Simulation summary

When Pb2CrO5 in C2/m is calculated with r2SCAN meta-GGA, the energy of formation is -1.7 eV/atom. As measured, it has a formation enthalpy of -1172 kJ/mol (298.15 K, acid solution calorimetry).
We ran r2SCAN+D4 on BiLa₂LiI₆ in #8 and found that its energy of formation is -1.5 eV/atom.
When LaAsSe in #62 is calculated with DFT (PBE), the energy of formation is -1.6 eV/atom.
We ran r2SCAN meta-GGA on Sn₃Ni₂Sc₃Li₃ in #119 and found that its energy of formation is -0.5 eV/atom.